## ordered Cd0.4Zn0.6S0.4Se0.6 (space group Imm2)
DD-PBE0 results
calculated direct band gap: 2.037 eV

## MgHfN2 (space group R-3m), at a pressure of 5 GPa
SCAN0 results
calculated band gap: 3.2 eV

## ordered SnS0.8Se0.2 (space group I4/mmm), constrained to the Pb5S4Se lattice
HISS results
calculated band gap: 0.4 eV
experimental value: SnS0.8Se0.2 (alloy, orthorhombic, Pnma): smallest direct gap 1.2 eV (film, UV-Vis transmission)

## delafossite AgAlO2 (space group R-3m), uniaxially strained by -1.5% along [1-100]
DFT-PBEsol results
strain energy: 2.303 meV per atom
axial stress under uniaxial loading (tensile positive): -4.222 GPa